First-principles data

Q: What does GGA-PBEsol give for the (11-20) surface of TaSi3C4 in P3m1 (6.3 Å film)?
A: The calculated lowest direct band-gap energy E_dir is 0.514 eV.

Task: estimate the PBEsol0 result for a (112̄0)-oriented surface of rhombohedral lithium gallium telluride in R3m, rhombohedral (19.8 Å film).
Answer: calculated lowest direct band-gap energy E_dir 1.552 eV
In the lab, bulk LiGaTe2 (I-42d) shows a band gap of 2.41 eV.

Task: estimate the PBE+D3 result for a (112̄0)-oriented surface of trigonal In₂GaP₃ in P3m1, trigonal (8.1 Å film).
Answer: calculated lowest direct band-gap energy E_dir 1.600 eV

Task: estimate the GGA-PBE result for a (112̄0)-oriented surface of trigonal NbVN₂ in P3m1, trigonal (6.1 Å film) (remark: doubtful: the gap is so narrow that the bands may be crossed or inverted).
Answer: calculated lowest direct band-gap energy E_dir 0.120 eV

Task: estimate the rVV10 result for an isolated sheet of orthorhombic hafnium nitride bromide in Pmmn, orthorhombic (2 layers).
Answer: calculated lowest direct band-gap energy E_dir 2.187 eV

Task: estimate the GGA-PBEsol result for the (11-20) surface of Ga5P2As3 in R3m (5.9 Å film).
Answer: calculated lowest direct band-gap energy E_dir 0.474 eV
In experiments on bulk GaAs0.6P0.4 (alloy, F-43m), the band gap is 1.91 eV (300 K).

Task: estimate the HSE06@PBE result for an isolated sheet of monoclinic HfSSe in P2₁/m, monoclinic (3 layers).
Answer: calculated lowest direct band-gap energy E_dir 1.643 eV

Task: estimate the PBE0@PBE result for trigonal GaAlN₂ in P3m1, trigonal.
Answer: calculated lowest direct band-gap energy E_dir 4.540 eV